Simulation summary

1. trigonal triniobium octaiodide in No. 156: r²SCAN+D4 volume 33.5 Å³/atom; vs lab value: Nb3I8 (R-3m): volume 31.62 Å³/atom (diffraction)
2. tetragonal YPd$_5$Al$_2$ in No. 139: DFT (r2SCAN) shear modulus 63.8 GPa, Young's modulus 167 GPa
3. Ti2Ga3 in P4/m: DFT (PBE) volume 15.9 Å³/atom; vs lab value: volume 15.84 Å³/atom (diffraction)
4. rhombohedral NaTlS$_2$ in No. 166: DFT (r2SCAN) energy of formation -0.69 eV/atom
5. MoReC in P63mc: DFT (r2SCAN) density 13.68 g/cm³, energy above competing phases 119 meV/atom, cohesive energy 6.92 eV/atom, states at Fermi level 0.73 per eV per atom
6. rhombohedral Hf$_2$NiBe$_3$ in No. 166: DFT (r2SCAN) largest atomic moment 0.18 μB, magnetisation 0.10 T, size of the spin polarisation at Fermi level 29 %, lead of parallel spins over the best other order 3.1 meV per magnetic atom
7. cubic CuBeP in No. 216: DFT (r2SCAN) calculated band gap 0.90 eV
8. tetragonal Ta$_3$Co$_5$B$_2$ in No. 127: DFT (r2SCAN) energy of formation -0.37 eV/atom
9. monoclinic Mg$_2$Hf$_5$S$_8$ in No. 10: DFT (r2SCAN) energy of formation -1.63 eV/atom
10. tetragonal Li$_2$Eu$_2$H$_5$F in No. 123: DFT (r2SCAN) energy of formation -1.10 eV/atom
11. monoclinic Mn$_2$O$_3$(OH) in No. 6: r²SCAN+U (remark: the magnetic order is undecided) largest atomic moment 3.28 μB, magnetisation 0.00 T, lead of parallel spins over the best other order -17 meV per magnetic atom
12. TlI in R-3: r²SCAN+rVV10 density 6.72 g/cm³, energy above competing phases 84 meV/atom, cohesive energy 2.54 eV/atom; vs lab value: TlI (Cmcm): cohesive energy 425 kJ/mol (heats of formation); TlI (β): density 7.3 g/cm³
13. LiFeF3 in Cc: r²SCAN+U energy of formation -2.77 eV/atom
14. monoclinic GaAl$_2$CrO$_6$ in No. 8: r²SCAN+U density 4.52 g/cm³, energy above competing phases 20 meV/atom
15. monoclinic GdBiSb$_4$ in No. 11: DFT (r2SCAN) density 7.56 g/cm³, energy above competing phases 46 meV/atom, cohesive energy 3.16 eV/atom, states at Fermi level 0.17 per eV per atom
16. orthorhombic KMoF$_6$ in No. 71: r²SCAN+U volume 23.2 Å³/atom
17. tetragonal Ni$_5$Be$_4$P in No. 83: DFT (r2SCAN) volume 9.2 Å³/atom
18. Y12Fe2Cu2Ag3 in Immm: DFT (r2SCAN) volume 25.6 Å³/atom
19. trigonal MgCdMnTe$_3$ in No. 156: DFT (r2SCAN) volume 33.5 Å³/atom
20. tetragonal Pt$_4$Se$_3$Br$_2$ in No. 119: r²SCAN+rVV10 volume 23.0 Å³/atom
21. Nb2V2O7F5 in Cm: r²SCAN+rVV10 volume 17.4 Å³/atom
22. tetragonal Li$_7$P$_5$ in No. 121: hybrid DFT (HSE06) band gap by HSE06 1.66 eV
23. triclinic Cs$_2$AgP$_7$ in No. 1: DFT (r2SCAN) calculated least direct gap 2.06 eV
24. cubic manganese gallium nitride in No. 221: DFT (r2SCAN) shear modulus 67.4 GPa, Young's modulus 168 GPa
25. orthorhombic PbThCl$_6$ in No. 22: DFT (PBE) net moment 0.00 μB/atom
26. triclinic Ra$_2$Bi$_4$O$_7$I$_2$ in No. 1: r²SCAN+rVV10 volume 23.3 Å³/atom
27. cubic BaSrAlVO$_6$ in No. 216: hybrid DFT (HSE06) calculated least direct gap 2.69 eV
28. HgMnZrF6 in F-43m: r²SCAN+U density 5.09 g/cm³, energy above competing phases 139 meV/atom
29. monoclinic LiScTiO$_4$ in No. 8: r²SCANh energy of formation -3.29 eV/atom
30. low-pressure magnesium boron nitride: DFT (PBE) density 2.35 g/cm³, energy above competing phases 30 meV/atom, cohesive energy 4.65 eV/atom; vs lab value: density 2.39 g/cm³ (hexagonal, Mg3BN3(I), low-pressure phase)
31. rhombohedral K$_3$La$_5$As$_6$ in No. 146: r²SCAN+rVV10 net moment 0.00 μB/atom
32. rhombohedral Pb$_2$LaClF$_6$ in No. 160: r²SCANh net moment 0.00 μB/atom